Formula  Symmetry  Case  Theory  Remark  Highest optical phonon frequency at Γ [cm^-1]  experiment
TiSiO₄ (titanium orthosilicate)  No. 65  -  PBEsol  without LO-TO splitting  850  -
NbHgI₄  No. 12  -  r²SCAN+D3(BJ)  without LO-TO splitting  204  -
SrCd2O3  Immm  -  MACE-MPA-0 (machine-learned potential)  without LO-TO splitting  489  -
Sc2ZnSiO6  R3  -  PBEsol  without LO-TO splitting  702  -
MgSiO₃ (magnesium metasilicate)  No. 11  -  rVV10  without LO-TO splitting  988  MgSiO3 (R-3): highest zone-centre phonon 802 cm⁻¹ (powder, 293 K, Raman spectroscopy)
NbSi₅C₆  No. 156  -  PET-OMat-S (machine-learned potential)  without LO-TO splitting  866  -
Sn₄ZrS₄Se₆  No. 156  -  PET-OMAD-S+D3(BJ) (machine-learned potential)  without LO-TO splitting  325  -
CuSn₃O₄  No. 25  -  r²SCAN+rVV10  without LO-TO splitting  549  -
Sc₂ZrIn  No. 123  (001) in-plane biaxial strain of -1%  HSE06  without LO-TO splitting  206  -
MgAg₂GeS₄  No. 111  -  PBEsol  without LO-TO splitting  353  -
CaPd₅  No. 191  -  PBEsol  without LO-TO splitting  280  -
CsAgPo  No. 129  biaxially strained by +3% in the (001) plane, cell otherwise fixed  PET-MAD-S 1.6 (machine-learned potential)  without LO-TO splitting  80  -
delta-AuSn  -  -  PET-MAD-S 1.6 (machine-learned potential)  without LO-TO splitting  160  -
BaVNiP2  I-4m2  -  SevenNet-0 (machine-learned potential)  without LO-TO splitting  322  -
SrSnO₃ (strontium tin oxide)  No. 74  +1.5% shear deformation between [010] and [100]  r2SCAN  without LO-TO splitting  764  -
CrFeCoPb  No. 216  -  r2SCAN  without LO-TO splitting  221  -